With rev-vdW-DF2, we obtain for Lu2TiS5 (No. 12) a calculated Eg^dir of 0.77 eV.
With HSEsol, we obtain for CdP2 (C2221) a calculated Eg^dir of 2.16 eV and a calculated density of 4.17 g cm⁻³. Measurements on CdP2 (P43212) find a band gap of 2.02 eV (single crystal, 293 K). Measurements on CdP2 (tetragonal) find a density of 4.19 g/cm³.
Calculations on Be3PdTe4 (No. 115) with hybrid DFT (HSE06) yield a calculated Eg^dir of 2.05 eV.
With hybrid DFT (HSE06), we obtain for (B2P3H12)(BF4) (No. 1) a calculated Eg^dir of 7.29 eV.
With hybrid DFT (HSE06), we obtain for TlBa2NbO6 (R-3) a calculated Eg^dir of 3.97 eV, a calculated density of 7.50 g cm⁻³ and an energy relative to the most stable decomposition products of -26 meV atom⁻¹.
Calculations on Ba3Mg2As2F4 (No. 139) with hybrid DFT (HSE06) yield a calculated Eg^dir of 2.29 eV.
With hybrid DFT (HSE06), we obtain for MgCdTe4 (R-3) a calculated Eg^dir of 1.52 eV.
Calculations on GeB4O8 (No. 5) with hybrid DFT (HSE06) yield a calculated Eg^dir of 7.56 eV and a calculated SOC-corrected band gap of 7.54 eV.
Calculations on BiIrS (No. 198) with hybrid DFT (HSE06) yield a calculated Eg^dir of 1.77 eV and a calculated SOC-corrected band gap of 1.23 eV.
With hybrid DFT (HSE06), we obtain for trifluorosulfonium tetrafluoroborate (No. 156) a calculated Eg^dir of 7.45 eV.
Calculations on SiO(SeO3) (No. 14) with hybrid DFT (HSE06) yield a calculated Eg^dir of 5.92 eV.
Calculations on Be2Si9S20 (No. 121) with hybrid DFT (HSE06) yield a calculated Eg^dir of 4.03 eV, a calculated density of 2.03 g cm⁻³ and an energy relative to the most stable decomposition products of 37 meV atom⁻¹.
With hybrid DFT (HSE06), we obtain for calcium metagermanate wollastonite a calculated Eg^dir of 5.55 eV and a calculated SOC-corrected band gap of 5.42 eV.
Calculations on VMoO5F (No. 7) with r²SCAN+U yield a calculated Eg^dir of 1.98 eV.
Calculations on Ra2TiO4 (No. 14) with DFT (r2SCAN) yield a calculated Eg^dir of 4.64 eV.
With hybrid DFT (HSE06), we obtain for Ca2Ta2O7 (Fd-3m) a calculated Eg^dir of 3.79 eV.